Calculated properties

## orthorhombic RuPdF$_8$ (No. 44)
DFT (PBE) results
V/N: 14.4 Å3/atom

## rhombohedral CrScAg$_2$O$_4$ (No. 166), double counting: following, kelvin: 600
PBEsol+DMFT at 600 K results
magnetic-ion contribution to the states at the poorer edge of the DMFT gap (0 if there is no gap or a wide band sets it): 29 %

## triclinic BaZnSe$_2$O$_6$ (No. 2)
DFT (PBE) results
mass density: 3.37 g/cm³
crystal binding energy relative to isolated atoms: 4.17 eV per atom

## cubic MnZnCs$_2$F$_6$ (No. 225)
r2SCAN meta-GGA results
V/N: 15.5 Å3/atom

## Cu2SnBr3Cl3 (R3)
HSE06 hybrid DFT results
V/N: 29.5 Å3/atom

## LaMn2BiO (Cmcm)
r²SCAN+rVV10 results
mass density: 7.62 g/cm³
energy relative to the most stable decomposition products: 27 meV/atom
crystal binding energy relative to isolated atoms: 4.77 eV per atom
DOS at E$_F$: 0.35 per eV per atom

## cubic BiAuCs$_6$F (No. 216)
r2SCAN meta-GGA results
formation energy from the elements: -0.87 eV per atom

## CsCl-type RbBr (No. 221)
r²SCAN0 results
V/N: 34.9 Å3/atom
measured: RbBr (Fm-3m): volume 40.65 Å³/atom (diffraction)

## triclinic ordered Cs$_3$LaI$_{3.5}$Br$_{2.5}$ (No. 1)
HSE06 hybrid DFT results
calculated minimum direct band gap: 4.51 eV

## tetragonal Mn$_2$CdO$_4$ (No. 88)
DFT (PBE) results
mass density: 5.58 g/cm³
crystal binding energy relative to isolated atoms: 4.50 eV per atom
measured: Mn2CdO4 (I41/amd): density 5520 kg/m³

## monoclinic Cr$_2$RbO$_4$ (No. 11)
DFT (PBE) results
net spin moment: 0.71 Bohr magnetons per atom

## RbAg2VS4 (Ama2), gap: HSE06, wavelength: 589, thickness: 500
r²SCAN+rVV10 with independent particles and HSE06's gap results
independent-particle electronic dielectric constant: 5.88

## Hg2CdS3 (C2)
r2SCAN meta-GGA results
net spin moment: 0.00 Bohr magnetons per atom

## MnP2 (Pnnm)
r2SCAN meta-GGA results
mass density: 4.77 g/cm³
energy relative to the most stable decomposition products: 45 meV/atom
crystal binding energy relative to isolated atoms: 3.73 eV per atom
DOS at E$_F$: 0.31 per eV per atom

## ferruccite (NaBF$_4$)
HSE06 hybrid DFT results
formation energy from the elements: -3.10 eV per atom
measured: formation enthalpy -1844.7 kJ/mol (298 K)

## tetragonal RbCsO (No. 129)
r²SCAN+rVV10 results
mass density: 4.98 g/cm³
crystal binding energy relative to isolated atoms: 2.62 eV per atom

## monoclinic FeK$_2$Cl$_5$ (No. 15)
r²SCAN+rVV10 results
net spin moment: 0.00 Bohr magnetons per atom

## CoMoO(PO4) (Imma)
r²SCAN+U results
formation energy from the elements: -2.07 eV per atom

## α-As$_2$Te$_3$ (No. 12)
r²SCAN+D4 results
mass density: 5.98 g/cm³
energy relative to the most stable decomposition products: -3 meV/atom
measured: density 6 g/cm³ (monoclinic, single crystal, 293 K)

## orthorhombic Fe$_2$CdSe$_4$ (No. 16)
r²SCAN+rVV10 results
net spin moment: 0.00 Bohr magnetons per atom

## orthorhombic CdTlCl$_3$ (No. 62)
r2SCAN meta-GGA results
shear modulus: 10 GPa
elastic modulus: 28 GPa

## rhombohedral MoBeN$_2$ (No. 160), start: r²SCAN
G0W0@r²SCAN results
minimum direct G0W0 band gap (r2SCAN starting point): 1.62 eV
difference between the direct and fundamental band gaps (G0W0 from r2SCAN): 0.13 eV

## Bi4O5Se (P2/c), compare: mixture
RPBE results
V$_0$ (RPBE): 21.83 Å3/atom
ΔE$_f$ (RPBE): -0.926 eV per atom

## KNaB2S4 (P-1)
r²SCAN+rVV10 results
V/N: 20.0 Å3/atom

## Tm4Ni2InGe4 (C2/m)
DFT (PBE) results
remark: 4f moments left out
net spin moment: 0.00 Bohr magnetons per atom

## CsTiF4 (P4/mmm)
r²SCAN+U results
V/N: 17.8 Å3/atom
measured: CsTiF4 (P4/nmm): volume 16.91 Å³/atom (diffraction)

## orthorhombic InFeMgS$_4$ (No. 74)
r2SCAN meta-GGA results
formation energy from the elements: -0.90 eV per atom

## monoclinic ScNiLa$_2$O$_6$ (No. 14)
r2SCAN meta-GGA results
V/N: 12.3 Å3/atom

## trigonal ordered Cs$_{0.5}$Li$_{0.5}$BeAs (No. 164)
r2SCAN meta-GGA results
formation energy from the elements: -0.50 eV per atom

## EuRu2P2 (I4/mmm)
r2SCAN meta-GGA results
formation energy from the elements: -1.08 eV per atom

## Li2MgTi2O6 (C2/m)
r2SCAN meta-GGA results
calculated bandgap: 3.65 eV

## orthorhombic AlSbO$_4$ (No. 65)
DFT (PBE) results
mass density: 5.56 g/cm³
crystal binding energy relative to isolated atoms: 5.13 eV per atom